Simulation summary

- wurtzite CdTe (space group P6₃mc, #186), starting prototype: wurtzite: LDA theoretical E_gap 0.67 eV; vs measured: CdTe (wurtzite, P63mc): band gap 1.53 eV (nanostructure, micro-photoluminescence)
- ordered ZnS₀.₅Se₀.₅ (space group P3m1, #156), biaxial ε∥ = +1%, (0001) plane: PW91 harmonic mean of the directional hole effective masses 0.341 mₑ
- Co2 Pd1 Pt1 (space group P2₁/m, #11), lattice parameters set to Co₂PdNi values: PBEsol DOS within ~0.2 eV of EF 0.980 states/eV per atom, electron spin polarization in an energy window around EF -56.78 %, max. atomic spin moment ms 1.774 Bohr magnetons
- ordered Sn₂.₅Ge₀.₅C₂ (space group R3m, #160): LDA DOS within ~0.2 eV of EF 0.187 states/eV per atom
- Co6 Ge6 Zr1 (space group P6/mmm, #191), biaxial ε∥ = +1.6%, (112̄0) plane: PBEsol theoretical E_gap 0.00 eV
- Hf3ZrC4 (space group Pm-3m): PBEsol density 11.35 g cm⁻³, nearest-neighbor distance averaged over all atoms 2.311 angstrom, unit-cell edge length a 4.621 angstrom, average distance from the Zr site to its 6 nearest neighbors 2.311 angstrom
- Ba2 Cl2 Cu3 O4 (space group I4/mmm, #139), shear strain of +0.75% between the [001] and [100] directions: PBEsol DOS within ~0.4 eV of EF 0.294 states/eV per atom, strain energy -0.017 meV per atom, shear stress 0.107 GPa
- Nb1 O4 Sb1 (space group Cmmm, #65): r2SCAN theoretical direct band gap 0.472 eV; vs measured: Nb1 O4 Sb1 (Pna21): band gap 3.1 eV (powder)
- GaAl2As3 (space group I-4m2): HSE06@PBE theoretical direct band gap 2.010 eV
- TlGaSSe (space group P-6m2): r2SCAN+D3(BJ) V/N 26.2 Å^3/atom
- rock-salt TiC (space group Fm3̄m, #225): PBEsol incompressibility 270 GPa; vs measured: bulk modulus 242 GPa (NaCl structure, from elastic constants)
- ordered SnS₀.₅Se₁.₅ (space group P3m1, #156), biaxial ε∥ = -1.5%, (0001) plane: mBJ conduction-band effective mass 0.37 mₑ
- Ge1 Sc2 Se1 Te3, freestanding sheet: PBEsol (remark: doubtful) conduction band minimum below the vacuum level 4.77 eV
- ordered Sn₀.₅Si₀.₅O₂ (space group P2₁, #4), 3 GPa: PBE conduction-band effective mass 0.50 mₑ
- Hf1 S2 (space group Pa3̄, #205): revTPSS (remark: doubtful: it includes the strain energy of another functional's geometry) energy relative to the 1T phase 274.1 meV per atom
- Bi1 Te3 (space group R3m, #160): PBEsol DOS within ~0.2 eV of EF 0.682 states/eV per atom, ⟨vF⟩ 7.307 10⁵ m/s
- Hf2 Se6 Zr1, freestanding sheet, +3% equibiaxial in-plane strain: PBE harmonic mean of the directional hole effective masses 0.168 mₑ
- ordered Sn₀.₇₅Si₀.₂₅C (space group P4̄3m, #215), biaxial ε∥ = +0.75%, (001) plane: r2SCAN theoretical E_gap 1.88 eV
- Ca1 O6 Sc2 Zr1 (space group R3, #146): rigid-ion Morse (force field) C44 88.58 GPa, polycrystalline Poisson's ratio ν (Hill average) 0.303, longitudinal sound speed in the polycrystalline material 8.236 km s⁻¹, vt (polycrystal) 4.379 km s⁻¹, Debye temperature (elastic) 625.6 K
- Al1 Bi1 O6 Sc2 (space group R3, #146): r2SCAN C33 221.0 GPa, C44 71.85 GPa, polycrystalline Poisson's ratio ν (Hill average) 0.323, longitudinal sound speed in the polycrystalline material 6.747 km s⁻¹, vt (polycrystal) 3.453 km s⁻¹, Debye temperature (elastic) 504.4 K
- Ag1 Hg1 Pd2 (space group C2/m, #12), biaxial ε∥ = -2%, (010) plane: r2SCAN density of states at the Fermi level 0.396 states/eV per atom, strain energy 6.954 meV per atom, average in-plane normal stress (+ tensile, − compressive) -2.879 GPa
- W2S3Se (space group Cm): optB86b-vdW (remark: doubtful: it includes the strain energy of another functional's geometry) E_form -0.87 eV per atom
- SnAl2 (space group Pnnm): PBE density 3.996 g cm⁻³, nearest-neighbor distance averaged over all atoms 2.709 angstrom, unit-cell edge length a 6.333 angstrom, cell parameter along the b axis 7.580 angstrom, lattice parameter c 2.989 angstrom, average distance from the Al site to its 6 nearest neighbors 2.910 angstrom
- TaSiCSn (space group Pmm2): PBEsol V/N 16.5 Å^3/atom